First-principles data

- SiO2 (space group P6222), +1.2% biaxial strain in the (0001) plane: GGA-PBEsol calculated band gap 5.51 eV [experiment: unstrained SiO2 (α-quartz, P3121): band gap = 8.9 eV]
- HfGe3O8 (space group Cmmm), -1.2% biaxial strain in the (001) plane: r²SCAN mean atomic volume 10.0 Å^3/atom
- ordered WS$_{0.75}$Se$_{1.25}$ (space group P3m1, #156), P3m1 order with 25% unlike pairs: r²SCAN calculated band gap 0.71 eV
- Cu$_{6}$PtCo (space group P-6m2, #187), +1.5% biaxial strain in the (0001) plane: MACE-MPA-0 (machine-learned potential) energy difference ΔE with respect to the unstrained lattice 4.707 meV atom⁻¹, average in-plane stress (tensile positive) 3.876 GPa
- zinc-blende TaC: WC bulk modulus K 236 GPa [experiment: TaC (rock salt, Fm-3m): bulk modulus = 283 GPa (single crystal, from measured single-crystal elastic constants)]
- VInO$_{3}$ (space group R3c, #161), -3.6% uniaxial strain along [0001]: revPBE electronic DOS in a window of about ±0.2 eV centered on the Fermi energy 0.578 states/eV per atom, degree of spin polarisation around E$_{F}$ 95.90 %, largest single-site spin moment (m$_{max}$) 1.740 Bohr magnetons
- LaScO3 (space group C2/m), at 12 GPa: PET-OMAD-S (machine-learned potential) mean atomic volume 12.7 Å^3/atom [experiment: LaScO3 (Pnma) at ambient pressure: volume = 13.31 Å³/atom (diffraction)]
- VNbTiN$_{3}$ (space group P-6m2, #187), P-6m2 order with 0% unlike pairs: GGA-PBE mean atomic volume 9.8 Å^3/atom